ZnPd₃Li₂ (#123) was studied in hybrid DFT (HSE06), where its lowest optical-branch frequency at the BZ center (negative for an imaginary mode) equals 78.56 cm⁻¹. LaLuCu2O2S2 (P4mm) was studied in PBEsol+U, where its lowest optical-branch frequency at the BZ center (negative for an imaginary mode) equals 51.05 cm⁻¹, its one-third of the trace of the high-frequency dielectric tensor equals 6.905 and its static refractive index n(0) averaged over directions equals 2.628. In4SbBi3 (P-43m) was studied in SG4, where its lowest optical-branch frequency at the BZ center (negative for an imaginary mode) equals 14.78 cm⁻¹. Within DFT-PBEsol, MgCaSrS₃ (#15) is found to have a lowest optical-branch frequency at the BZ center (negative for an imaginary mode) of -29.55 cm⁻¹, a one-third of the trace of the high-frequency dielectric tensor of 5.292 and a static refractive index n(0) averaged over directions of 2.300. Within DFT (r2SCAN), BaCaBi2O4I2 (Amm2) (+2% biaxial strain in the (001) plane) is found to have a lowest optical-branch frequency at the BZ center (negative for an imaginary mode) of 42.04 cm⁻¹, a one-third of the trace of the high-frequency dielectric tensor of 4.539 and a static refractive index n(0) averaged over directions of 2.131. perovskite lanthanum scandate (biaxial ε_∥ = +0.8%, (001) plane) was studied in DFT-PBEsol, where its lowest optical-branch frequency at the BZ center (negative for an imaginary mode) equals 89.82 cm⁻¹, its one-third of the trace of the high-frequency dielectric tensor equals 5.067 and its static refractive index n(0) averaged over directions equals 2.251. Measurements on LaScO3 (Pnma) find a refractive index of 2.11 (film, ellipsometry at 400 nm). Within DFT-PBEsol, LaCuSi (P63/mmc) is found to have a lowest optical-branch frequency at the BZ center (negative for an imaginary mode) of 81.87 cm⁻¹. Within DFT-PBEsol, PdSrP (#187) is found to have a lowest optical-branch frequency at the BZ center (negative for an imaginary mode) of 115.6 cm⁻¹, a ρ_ab (phonon-limited, 300 K) of 15.24 μΩ-cm, a c-axis electron-phonon resistivity at 300 K of 188.3 μΩ-cm, a λ of 0.452 and a conduction-electron mean free path at 300 K of 6.803 nm. Within PET-OMAD-S (machine-learned potential), AlGaInBAs₄ (#82) is found to have a lowest optical-branch frequency at the BZ center (negative for an imaginary mode) of 75.90 cm⁻¹. Within DFT (r2SCAN), kotulskite (palladium monotelluride) is found to have a lowest optical-branch frequency at the BZ center (negative for an imaginary mode) of 72.82 cm⁻¹, a ρ_ab (phonon-limited, 300 K) of 34.89 μΩ-cm, a c-axis electron-phonon resistivity at 300 K of 22.50 μΩ-cm, a λ of 0.935 and a conduction-electron mean free path at 300 K of 4.423 nm. In the lab, it shows a resistivity of 61.7 μΩ cm (NiAs-type hexagonal, single crystal, 300 K, four-probe resistivity) and an electron–phonon coupling constant of 0.7 (polycrystal, by McMillan's formula, McMillan formula from Tc and a Debye temperature of 200 K). Pd₅Ti₃ (#123) was studied in MEAM (force field), where its lowest optical-branch frequency at the BZ center (negative for an imaginary mode) equals 80.11 cm⁻¹. KHBr₂ (#166) (-2.4% uniaxial deformation along [11̄00]) was studied in PET-OMat-S (machine-learned potential), where its lowest optical-branch frequency at the BZ center (negative for an imaginary mode) equals 50.91 cm⁻¹. Ag₃Pt (#221) (+2% uniaxial deformation along [001]) was studied in EAM (force field), where its lowest optical-branch frequency at the BZ center (negative for an imaginary mode) equals 94.78 cm⁻¹. Ga₂Ag₂GeO₆ (#12) was studied in HISS, where its lowest optical-branch frequency at the BZ center (negative for an imaginary mode) equals 64.60 cm⁻¹. Within EAM (force field), TaPt (P4/nmm) (remark: doubtful: it relaxed to a cell whose proportions differ from the given one's by over 8%) is found to have a lowest optical-branch frequency at the BZ center (negative for an imaginary mode) of 91.36 cm⁻¹. SnKH (#40) (-3% biaxial strain in (001), no Poisson relaxation) was studied in DFT (r2SCAN), where its lowest optical-branch frequency at the BZ center (negative for an imaginary mode) equals 33.11 cm⁻¹.